First-principles data

CoAgAl2 in P4/mmm was studied in DFT-LDA, where its mean density of states in a window of roughly ±0.2 eV centred on EF equals 0.361 states/eV per atom, its degree of spin polarisation around EF equals 0.87 % and its maximum local spin moment equals 0.517 Bohr magnetons. Bi₂SnInAu₂ in R3m was studied in r2SCAN meta-GGA (remark: doubtful), where its mean density of states in a window of roughly ±0.2 eV centred on EF equals 0.439 states/eV per atom. Within DFT-LDA, HfTiSe2Te2 in Pm is found to have a mean density of states in a window of roughly ±0.2 eV centred on EF of 0.339 states/eV per atom. Within GGA-PBEsol, the (0001) surface of WRh3 in P63/mmc (6.6 Å film) is found to have a mean density of states in a window of roughly ±0.2 eV centred on EF of 1.447 states/eV per atom. Within GGA-PBE, NbC in P6₃/mmc is found to have a mean density of states in a window of roughly ±0.2 eV centred on EF of 0.460 states/eV per atom and an average vF of 5.073 10⁵ m/s. Within WC, MoWGeSi₃(010) in Amm2 (d_slab = 4.6 Å) is found to have a mean density of states in a window of roughly ±0.2 eV centred on EF of 0.652 states/eV per atom. Within DFT-LDA, Ga₂Zr₃(100) in P4/mbm (d_slab = 14.5 Å) is found to have a mean density of states in a window of roughly ±0.2 eV centred on EF of 1.218 states/eV per atom. Sn₂CdNi(101̄0) in P3̄m1 (d_slab = 11.0 Å) was studied in GGA-PBE, where its mean density of states in a window of roughly ±0.2 eV centred on EF equals 0.446 states/eV per atom. Within GGA-PBEsol, NbTi₂CN₂(001) in Immm (d_slab = 4.6 Å) is found to have a mean density of states in a window of roughly ±0.2 eV centred on EF of 0.447 states/eV per atom. Within GGA-PBEsol, CdPtHf₄(100) in C2/m (d_slab = 17.3 Å) is found to have a mean density of states in a window of roughly ±0.2 eV centred on EF of 0.995 states/eV per atom. Within DFT-LDA, Ta₂Si(101) in I4/mcm (d_slab = 7.9 Å) is found to have a mean density of states in a window of roughly ±0.2 eV centred on EF of 0.835 states/eV per atom. Cu₃Ni(010) in C2/m (d_slab = 6.3 Å) was studied in GGA-PBEsol (remark: doubtful), where its mean density of states in a window of roughly ±0.2 eV centred on EF equals 0.554 states/eV per atom. Within PW91, WC-type MoN(112̄0) (d_slab = 4.3 Å) is found to have a mean density of states in a window of roughly ±0.2 eV centred on EF of 0.744 states/eV per atom. Al₃CuLa(100) in I4mm (d_slab = 8.6 Å) was studied in PBE+D3(BJ), where its mean density of states in a window of roughly ±0.2 eV centred on EF equals 0.596 states/eV per atom. Co in Fd3̄m was studied in GGA-PBEsol, where its mean density of states in a window of roughly ±0.2 eV centred on EF equals 1.211 states/eV per atom, its degree of spin polarisation around EF equals -71.58 % and its maximum local spin moment equals 1.809 Bohr magnetons. As measured, Co (P63/mmc) has an ordered moment of 1.71 μB (powder, for Co). ZrN(101̄0) in P6₃/mmc (d_slab = 5.5 Å) was studied in GGA-PBEsol, where its mean density of states in a window of roughly ±0.2 eV centred on EF equals 0.230 states/eV per atom.